{"compound": "CsTiCl3", "space_group": "P63/mmc", "system": "-1% biaxial strain in the (0001) plane", "method": "PET-OMat-S (machine-learned potential)", "V/N [Å3/atom]": 28.4}
{"compound": "ScAlN2", "space_group": "R3m", "method": "PET-OMAD-S (machine-learned potential)", "C44 [GPa]": 41.86, "isotropic Poisson ratio (VRH)": 0.327, "longitudinal sound velocity v_l (polycrystalline) [km s⁻¹]": 8.584, "v_t (polycrystal) [km s⁻¹]": 4.351, "Debye temperature (elastic) [K]": 628.5}
{"compound": "Ba3ZrTi2O9", "space_group": "Cmmm", "system": "+1.5% uniaxial strain along [100]", "method": "DFT (PBE)", "lattice parameter a [Å]": 5.861, "unit-cell parameter b [Å]": 17.27, "cell parameter along the c axis [Å]": 4.097, "D_calc [g/cm3]": 5.951, "mean NN distance [Å]": 2.174, "minimum first-shell distance around O [Å]": 1.982}
{"compound": "trigonal ordered CdS0.5Se0.5", "space_group": "P3m1, No. 156", "system": "-1.5% biaxial strain parallel to (11-20)", "method": "Stillinger-Weber (force field)", "V/N [Å3/atom]": 25.7}
{"compound": "tetragonal PdHgPb4", "space_group": "I422, No. 97", "system": "under uniaxial strain of -1% in the [001] direction", "method": "rSCAN", "density of electronic states g(E) within roughly 0.2 eV on either side of the Fermi level [states/eV per atom]": 0.394}
{"compound": "GaAlNAs", "space_group": "R3m", "system": "+1% uniaxial strain along [0001]", "method": "revPBE", "density of electronic states g(E) within roughly 0.2 eV on either side of the Fermi level [states/eV per atom]": 0.162, "average band velocity magnitude at E_F [10⁵ m/s]": 4.899}
{"compound": "rhombohedral YGa2AlO6", "space_group": "R3, No. 146", "method": "r2SCAN meta-GGA", "hole effective mass m_h* harmonically averaged over directions [m0]": 2.473}
{"compound": "cubic Cs2HfCl6", "space_group": "Fm-3m, No. 225", "method": "DFT (PBEsol)", "computed band gap [eV]": 4.08, "experiment": "optical gap 5.6 eV (powder, photoluminescence excitation maximum of the intrinsic 375 nm emission)"}